Computed values

Q: What does DFT-PBEsol give for monoclinic AsBi₂PSc₄ [P2/m, monoclinic] (remark: without LO-TO splitting)?
A: The ω_max(Γ) is 300 cm-1.

Q: What does DFT-r2SCAN give for A15 GeV₃ [Pm3̄n, cubic] (remark: without LO-TO splitting)?
A: The ω_max(Γ) is 279 cm-1.

Q: What does DFT-PBEsol give for tetragonal Hf₃Si₂ [P4/mbm, tetragonal] (-1% (001) biaxial strain) (remark: without LO-TO splitting)?
A: The ω_max(Γ) is 435 cm-1.

Q: What does PET-OMat-S (machine-learned potential) give for tetragonal AgAu₂Sb₂Sn [P4̄m2, tetragonal] (remark: without LO-TO splitting)?
A: The ω_max(Γ) is 129 cm-1.

Q: What does DFT-PBEsol give for Ti2NbSi2 [P4/mbm] (-3% uniaxial strain along [110]) (remark: without LO-TO splitting)?
A: The ω_max(Γ) is 500 cm-1.

Q: What does DFT-PBEsol give for Cu2Al2Se3Te [C2] (remark: without LO-TO splitting)?
A: The ω_max(Γ) is 353 cm-1.

Task: estimate the BEEF-vdW result for orthorhombic BN [Fmm2, orthorhombic] (shear strain of +1.8% between the [001] and [010] directions) (remark: doubtful: it relaxed to a cell whose proportions differ from the given one's by over 8%; without LO-TO splitting).
Answer: ω_max(Γ) 1334 cm-1
In experiments on unstrained BN (hexagonal, AA' stacking, P63/mmc), the highest zone-centre phonon is 1366 cm⁻¹ (Raman spectroscopy).

Q: What does DFT-HSE06 give for rhombohedral Cd₂MgO₄Zn [R3m, rhombohedral] (shear strain of +5.4% between the [0001] and [112̄0] directions) (remark: without LO-TO splitting)?
A: The ω_max(Γ) is 615 cm-1.

Q: What does Stillinger-Weber (force field) give for monoclinic HgSe₂Zn [Cm, monoclinic] (under uniaxial strain of +2% in the [001] direction, other dimensions fixed) (remark: without LO-TO splitting)?
A: The ω_max(Γ) is 308 cm-1.

Q: What does DFT-PBEsol give for Ba2Sc2AsP [Imma] (remark: without LO-TO splitting)?
A: The ω_max(Γ) is 302 cm-1.

Q: What does DFT-PBEsol give for ZrAl3-type Pd3In [I4/mmm] (-1% uniaxial strain along [001]) (remark: without LO-TO splitting)?
A: The ω_max(Γ) is 210 cm-1.

Q: What does DFT-r2SCAN give for CaZn4Se4Te [Imm2] (+3% shear strain between [100] and [010]) (remark: without LO-TO splitting)?
A: The ω_max(Γ) is 278 cm-1.